DFT (PBEsol) predicts that PrNi2B2C in I4/mmm (under biaxial strain of +2.4% in the (110) plane, other dimensions fixed) (remark: doubtful: the cells may be in different spin or electronic states, so their differences needn't come from the stated change) has a magnetization M of 0.36 μB/atom.

DFT (PBEsol) gives Ba2OsGaO6 in Fm-3m (on the lattice of Sr2OsGaO6) a magnetization M of 0.28 μB/atom.

AM05 gives perovskite RbMnF3 in Pm-3m (under biaxial strain of +2% in the (001) plane, other dimensions fixed) a magnetization M of 0.00 μB/atom.

PBE+D3(BJ) predicts that Mo2VReS8 in P-6m2 (under biaxial strain of +2% in the (0001) plane, other dimensions fixed) has a magnetization M of 0.11 μB/atom.

DFT (PBEsol) gives C15 HfFe2 (with the lattice vectors of LuFe2) a magnetization M of 1.08 μB/atom. In experiments on unstrained HfFe2 (Fd-3m), the saturation moment per atom is 1.12 μB (4.2 K, saturation magnetization).

PBE+D3(BJ) gives VSnS4 in P3m1 (+0.5% biaxial strain parallel to (0001)) a magnetization M of 0.17 μB/atom.

DFT (r2SCAN) predicts that CoCu in P-6m2 (+1.6% uniaxial deformation along [11-20]) has a magnetization M of 0.87 μB/atom.

DFT (PBEsol) gives MnFeCoNi5 in Pmm2 (+1.2% biaxial strain parallel to (001)) a magnetization M of 1.29 μB/atom.